Computed values

ordered Si0.5Ge0.5 (Pmma); DFT-r2SCAN; volume: 21.4 Å³ per atom
MnTiO3 (R3c), +3% biaxial strain in the (0001) plane; DFT-r2SCAN; calculated smallest direct gap: 1.855 eV
Sc2Y2AlN5 (R3m); MACE-MPA-0 (machine-learned potential); bulk modulus: 185 GPa
zinc-blende boron arsenide, +2.25% [001]/[110] shear strain; GFN1-xTB (tight binding); calculated band gap: 1.14 eV; vs lab value: unstrained BAs (zincblende, F-43m): band gap = 1.83 eV (single crystal, UV-Vis transmission)
half-Heusler lanthanum platinum bismuthide (F-43m); DFT-PBE; shear modulus (Hill average): 32.39 GPa; Young's modulus (Hill average): 85.31 GPa; elastic constant C11: 134.1 GPa; elastic constant C12: 49.51 GPa; elastic constant C44: 27.07 GPa; Poisson's ratio (Hill average): 0.317
Zr2NiP (P21/m), +0.8% biaxial strain in the (001) plane; DFT-PBE; volume: 17.0 Å³ per atom
Ge2MgO5Zr (P3m1), +1.5% equibiaxial strain in (0001); DFT (LDA); hole mass (harmonic mean over directions): 3.811 m_e
SiGe5N8 (Pm), +1.5% biaxial strain in the (001) plane; LAK (remark: doubtful); hole mass (harmonic mean over directions): 1.529 m_e
InAlZnO4 (R3m); SevenNet-l3i5 (machine-learned potential); volume: 11.6 Å³ per atom
BaO6PbZr2 (Pmm2), uniaxial ε_[100] = -3.6%, ε⊥ = 0; DFT-PBE; calculated smallest direct gap: 3.752 eV
Se2SnTe2Zr, 2D slab; DFT-PBE; density of states within about 0.2 eV of the Fermi level: 0.283 states/eV per atom
wurtzite aluminium phosphide; SevenNet-l3i5 (machine-learned potential); bulk modulus: 85 GPa; vs lab value: AlP (F-43m): bulk modulus = 95 GPa